Computed values

compound & space group & case & theory & remark & result & measured \\
\hline
Ca2As & I4/mmm & - & PET-OMat-S (machine-learned potential) & - & cell volume per atom 28 Å³ per atom & - \\
Zr₂CO & R3̄m & - & PBEsol & - & elastic stiffness c13 143.5 GPa; elastic stiffness c33 328.5 GPa; elastic stiffness c44 136.2 GPa; directionally averaged bare plasma frequency 6.025 eV; intraband plasma energy for polarisation parallel to the basal plane 6.810 eV; ħω_p,c 4.017 eV & - \\
Ac₂SeSBr₂ & P4̄m2 & - & PBEsol & without LO-TO splitting & maximum zone-center phonon frequency (no LO-TO splitting) 212 cm⁻¹ & - \\
AgBSe2 & I-42d & - & r²SCAN & - & cell volume per atom 19 Å³ per atom & - \\
YSi₂TaO₈ & I4̄m2 & - & MACE-MPA-0 (machine-learned potential) & - & wavenumber of the lowest-lying optical phonon at the Brillouin zone centre (negative if imaginary) 133.4 cm⁻¹ & - \\
Cd₅Se₃Te₂ & R3m & ε_[0001] = +1.5%, uniaxial & MACE-MPA-0 (machine-learned potential) & - & E(ε) − E(0) 1.166 meV per atom; applied uniaxial stress (σ > 0 for tension) 0.764 GPa & - \\
Mg₄BaGeSi₂ & P4/mmm & - & r²SCAN & - & cell volume per atom 23 Å³ per atom & - \\
BiZn₃Sr₃As₂H₃ & R3 & at 10 GPa & HSE06 & - & volume strain εV -14.80 % & - \\
Rb₂Te₅ & C2/m & - & AM05 & - & calculated minimum vertical band gap 0.607 eV & - \\
CaZnGe & P63/mmc & - & SevenNet-0 (machine-learned potential) & - & cell volume per atom 22 Å³ per atom & - \\
SnZnRbKTe₄ & I222 & - & r²SCAN & - & E_f -0.8 eV per atom & - \\
AgZn2InO4 & I-42m & -2% uniaxial strain along [110] & r2SCANh & - & cell volume per atom 14 Å³ per atom & - \\
delafossite CoPdO₂ & - & ε_[0001] = +1%, uniaxial & r²SCAN & doubtful: two programs disagree under PBEsol & ħω_p,c 0.269 eV; ρλ along the c-axis 4320 10⁻¹⁶ Ω m² & unstrained CoPdO2 (R-3m): plasma energy 0.285 eV (single crystal, along c, 295 K, polarized reflectance) \\
In₂Ba₃O₆ & I4/mmm & biaxially strained by +2% in the (110) plane, cell otherwise fixed & r²SCAN & without LO-TO splitting & maximum zone-center phonon frequency (no LO-TO splitting) 538 cm⁻¹ & - \\
SnPt₂ & I4/mmm & - & rev-vdW-DF2 & - & cell volume per atom 19 Å³ per atom & - \\
Ga2AlBAs4 & I-42m & on the lattice of Ga2AlBP4 & r2SCAN+SOC & - & calculated band gap Eg 1.0 eV & - \\
PbLiCa & I4/mmm & - & PET-OMAD-S (machine-learned potential) & - & elastic stiffness c44 14.23 GPa; Voigt-Reuss-Hill Poisson ratio ν_VRH 0.294; aggregate compressional wave velocity VP 2.988 km s⁻¹; transverse elastic wave velocity in the polycrystal 1.615 km s⁻¹; θD from elastic constants 180.6 K & - \\
CsBaBr3 & Pnma & - & r2SCAN+rVV10+SOC & - & calculated band gap Eg 4.9 eV & - \\
SnCsTeS₂ & P1 & - & r²SCAN & - & CBM effective mass 0.83 mₑ & - \\
CuAu₃Mn₂ & P4/mmm & - & WC & - & magnetization M 0.0 μB/atom & - \\
Cu₄ZrHfMg₂ & P4/mmm & - & PBEsol & - & E_f -0.2 eV per atom & - \\
SnPbSeTe & C2/m & - & r²SCAN & - & cell volume per atom 31 Å³ per atom & - \\
IrCrTe & Cmcm & - & MS-PBEl & - & density of states N(E) averaged over approximately EF ± 0.2 eV 0.353 states/eV per atom & - \\
LuNaAs₂O₆ & R3 & - & PBEsol & - & cell volume per atom 13 Å³ per atom & - \\
Ti₄Si₃GeTe₄ & I4̄2m & - & PBEsol & - & cell volume per atom 19 Å³ per atom & - \\
HfCu₂Ba₂Se₅ & C2/m & - & LDA & doubtful: it includes the strain energy of another functional's geometry & E_f -1.3 eV per atom & - \\
CrVO4-type AlPO₄ & - & - & PBEsol & without LO-TO splitting & maximum zone-center phonon frequency (no LO-TO splitting) 1173 cm⁻¹ & - \\
Cr₂Ta₃ & R3̄m & - & HSE06 & - & E_f 0.3 eV per atom & - \\
SnAlInLa & Pmmm & - & PET-OMAD-S (machine-learned potential) & - & E_f -0.5 eV per atom & - \\
Gd₂N & R3̄m & - & PBEsol & - & cell volume per atom 21 Å³ per atom & - \\
PtSb₂ & Fm3̄m & - & r²SCAN & - & electron-phonon resistivity at 300 K 17 uOhm cm & - \\
Hg₂Cd₂SSe₂Te & C2 & - & PET-OMat-S (machine-learned potential) & - & transverse elastic wave velocity in the polycrystal 1.477 km s⁻¹; θD from elastic constants 157.7 K & - \\